First-principles data

Compound; Space group; Case; Theory; Remark; Result; lab value
SnHfS2Te2; P-3m1; -; r2SCAN-L; -; density of states within about 0.2 eV of the Fermi level 0.176 states/eV per atom; -
Zn2Rh3Ba; P6/mmm; -2.4% biaxial strain in the (0001) plane; PBEsol; doubtful: the average over energy may be far from the value at the Fermi level itself, and can even change the other way; density of states within about 0.2 eV of the Fermi level 1.149 states/eV per atom; -
CrLi2NaO4; I-42m; at 2.5 GPa; r²SCAN; -; "density of states within about 0.2 eV of the Fermi level 0.266 states/eV per atom; spin polarisation near the Fermi level 100 %; largest spin moment on one atom 0.983 μB"; -
PdFe2B2; P4/mbm; -; HISS; -; "density of states within about 0.2 eV of the Fermi level 0.225 states/eV per atom; spin polarisation near the Fermi level -50.44 %; largest spin moment on one atom 2.966 μB"; -
Zr5B4; R-3m; on the lattice of Zr5C4; LDA; -; density of states within about 0.2 eV of the Fermi level 0.645 states/eV per atom; -
AgAuBaGe2; I-4m2; -; TM; -; density of states within about 0.2 eV of the Fermi level 0.345 states/eV per atom; -
SnTiS2Se2; Cm; -2.4% uniaxial strain along [010], other dimensions held; r2SCAN+D3(BJ); -; "density of states within about 0.2 eV of the Fermi level 0.180 states/eV per atom; energy relative to the unstrained cell 4.467 meV/atom; uniaxial stress, positive in tension -2.746 GPa"; -
SnInMgSb; P4mm; +1.5% uniaxial strain along [001], other dimensions held; PBEsol; doubtful; "density of states within about 0.2 eV of the Fermi level 0.424 states/eV per atom; mean Fermi velocity 9.281 10⁵ m/s"; -
GaHgMn2; P4/mmm; -; WC; -; "density of states within about 0.2 eV of the Fermi level 0.611 states/eV per atom; mean Fermi velocity 3.676 10⁵ m/s; spin polarisation near the Fermi level -25.62 %; largest spin moment on one atom 2.810 μB"; -
SnZrHfSe6; P3m1; -; SCAN; -; density of states within about 0.2 eV of the Fermi level 0.348 states/eV per atom; -
AlRuBi2O6; R-3m; on the lattice of Bi2RuFeO6; AM05; -; "density of states within about 0.2 eV of the Fermi level 0.350 states/eV per atom; spin polarisation near the Fermi level -86.52 %; largest spin moment on one atom 0.764 μB"; -
L10 CoPt; P4/mmm; +2.25% shear strain between [100] and [001]; SOGGA; -; "density of states within about 0.2 eV of the Fermi level 1.086 states/eV per atom; mean Fermi velocity 3.881 10⁵ m/s; spin polarisation near the Fermi level -60.70 %; largest spin moment on one atom 1.798 μB; energy relative to the unstrained cell 3.248 meV/atom; shear stress 3.615 GPa"; CoPt (P4/mmm): ordered moment 1.7 μB (for Co, on a powder)